DFT results

At the HSE06+D3(BJ) level, PtS2Cl6 (P-1) (at 4 GPa) shows a theoretical smallest direct gap of 3.023 eV.

According to DFT (PBEsol), AgCuIn2S4 (I-4) has a highest zone-centre vibration of the computed cell of 315.4 cm⁻¹.

According to DFT (PBEsol), Mg3Zr2TiN6 (C2/m) (remark: without LO-TO splitting) has a top optical phonon of 657 cm-1.

According to GFN1-xTB (tight binding), SnSi5C6 (P3m1) (remark: without LO-TO splitting) has a top optical phonon of 866 cm-1.

At the r2SCAN meta-GGA level, RbY2InS4 (P-6m2) (remark: without LO-TO splitting) shows a top optical phonon of 311 cm-1.

At the GW (G₀W₀@HSE06) level, ordered In0.5Al0.5P (P-4m2) (-3% biaxial strain in the (100) plane) shows a theoretical band gap of 1.94 eV. Experimentally, In0.5Al0.5P (zincblende random alloy, F-43m) has a smallest direct gap of 2.6 eV (film, low-temperature optical absorption).

At the WC level, BAl4Sb3As2 (R3m) (remark: doubtful: it includes the strain energy of another functional's geometry) shows an energy of formation of 0.03 eV/atom.

According to r2SCAN+SOC, Mg2PbS3 (P-3m1) has a mean electron mass of 0.44 m_e.

According to DFT (PBEsol), ordered Ba0.8Ca0.2Se (I4/mmm) (remark: without LO-TO splitting) has a top optical phonon of 198 cm-1.

At the DFT (PBEsol) level, ordered HfSi0.75Ge0.25 (Pm) (on the lattice of Pt4Si3Ge) shows a density of states within about 0.2 eV of the Fermi level of 0.287 states/eV per atom.

According to r2SCAN meta-GGA, KNaSbH (P3m1) has an energy of formation of -0.38 eV/atom.

According to HISS, ZrNiCuAl (F-43m) (remark: without LO-TO splitting) has a top optical phonon of 281 cm-1.